First-principles data

Within r2SCAN+rVV10, rhombohedral Hg3AlO2F6 in R-3m is found to have a largest site-resolved magnetic moment of 0.44 μ_B, a saturation magnetization of 0.00 T and a lowest energy among non-FM spin configurations, referenced to FM of -6 meV per magnetic atom.
Within r²SCAN, LiBeBO3 in Cc is found to have a ΔHf of -2.6 eV/atom.
Within r²SCAN, orthorhombic Ca3In2P4 in Pnnm is found to have a crystal density of 3.64 g/cm³, an energy above the convex hull of competing phases of -11 meV/atom and a cohesive energy per atom of 3.75 eV/atom.
Within r2SCAN+rVV10, CrVO4-type InPO4 in Cmcm is found to have a volume per atom of 12 Å³/atom. Experiment gives it a volume of 11.75 Å³/atom (diffraction).
Within r2SCAN+rVV10, CrTiO3 in R3c is found to have a crystal density of 4.96 g/cm³, a cohesive energy per atom of 6.28 eV/atom and an electronic density of states at the Fermi level N(EF) of 0.11 per eV per atom.
Within r2SCAN+rVV10, tetragonal CsPb2I5 in I4/mcm is found to have a volume per atom of 40 Å³/atom.
monoclinic NaCoS2 in C2/c was studied in HSE, where its calculated minimum vertical gap between the valence and conduction bands equals 1.96 eV.
hexagonal Rb2AlNbO5 in P-6m2 was studied in r²SCAN, where its volume per atom equals 16 Å³/atom.
Fe3Si2Te6 in P-31c was studied in r²SCAN, where its volume per atom equals 26 Å³/atom.
Al17Mo4S32 in P-42m was studied in r²SCAN, where its ΔHf equals -1.1 eV/atom.
KMgBi in P4/nmm was studied in r2SCAN with spin-orbit coupling, where its E_inv (r2SCAN, negative for inverted bands) equals 0.43 eV.
rhombohedral HgO in R-3c was studied in r2SCAN+rVV10, where its volume per atom equals 18 Å³/atom. Experimentally, HgO (Imm2) has a volume of 16.13 Å³/atom (diffraction).
Within r2SCAN+U, Ba2FeO4 in Cmce is found to have a volume per atom of 15 Å³/atom.
Mn3Fe2Si3 in P63/mcm was studied in r²SCAN, where its ΔHf equals -0.4 eV/atom.
Within r²SCAN, cubic Cs2MgI4 in Fd-3m is found to have a crystal density of 3.49 g/cm³, an energy above the convex hull of competing phases of 77 meV/atom and a cohesive energy per atom of 2.65 eV/atom.
RaBaFeWO6 in Cccm was studied in r2SCAN+U, where its largest site-resolved magnetic moment equals 3.46 μ_B, its saturation magnetization equals 0.00 T and its lowest energy among non-FM spin configurations, referenced to FM equals -5.1 meV per magnetic atom.
orthorhombic CoRhGe in Cmcm was studied in r²SCAN, where its ΔHf equals -0.3 eV/atom.
Within r²SCAN, tetragonal CaBe2Si2 in I4/mmm (without spin polarization) is found to have a volume per atom of 15 Å³/atom.
Within GGA-PBE, monoclinic Cs2CuBSe3 in C2/c is found to have a magnetic moment of 0.0 Bohr magnetons per atom.
Within r²SCAN, trigonal Ca2ZrBe4Si2 in P-3m1 (without spin polarization) is found to have a bulk modulus of 75 GPa.
trigonal Zr6TiMo9Si2 in P-3m1 was studied in GGA-PBE, where its ΔHf equals -0.3 eV/atom.
Within GGA-PBE, rhombohedral HoScS2 in R-3m is found to have a volume per atom of 19 Å³/atom.
BaGeB2O6 in P1 was studied in r²SCAN, where its volume per atom equals 11 Å³/atom.
Within r2SCAN+rVV10, Li3PaSe4 in C2/m is found to have a crystal density of 5.45 g/cm³ and a cohesive energy per atom of 4.32 eV/atom.